Calculated properties

formula; symmetry; case; measured; method; remark; result
CuAcO2; R-3m, #166; -; -; r2SCAN+U; -; magnetic moment 0.00 μ_B/atom
TiLaO2N; Ima2, #46; (100) face; -; r2SCAN; may be polar; surface formation energy 2.86 J/m2
YSb; F-43m, #216; -; YSb (Fm-3m): formation enthalpy = -249.3 kJ/mol, or -1.292 eV/atom (powder, high-temperature direct synthesis calorimetry); r2SCAN+rVV10; -; formation energy from the elements -0.80 eV atom⁻¹
MgSi2P2Cl2; R-3m; -; -; r2SCAN+rVV10; -; "mean sound velocity (Debye average) 2.79 km s⁻¹; maximum speed of sound in any direction 7.57 km s⁻¹; minimum acoustic velocity v_min over all propagation directions 1.71 km s⁻¹; polycrystalline acoustic impedance 12.2 MRayl; Cahill–Watson–Pohl κ_L,min at T = 300 K 0.74 W/m·K"
ordered Hf0.5Ti0.5N; R-3m, #166; -; -; r2SCAN; -; bulk modulus B 274 GPa
Ir3Os3SrBa2B6; I-4m2, #119; gap: HSE06; -; r2SCAN, with independent particles; -; "layer thickness d (OD = 3, λ = 193 nm) 58 nm; 193 nm refractive index (RI) of the film 1.93; film extinction coefficient at 193 nm 1.82"
Nb3Bi2Te5; I-43m, #217; -; -; r2SCAN+rVV10; -; "G 65 GPa; elastic modulus (E) 160 GPa"
jadeite (AlNaSi2O6); -; temperature: 300; thermal conductivity = 6.661 W/(m K) (jadeite); r2SCAN; -; lattice thermal conductivity κ_L in the c direction at 300 K from the phonon BTE with the r2SCAN functional 11.97 W/m·K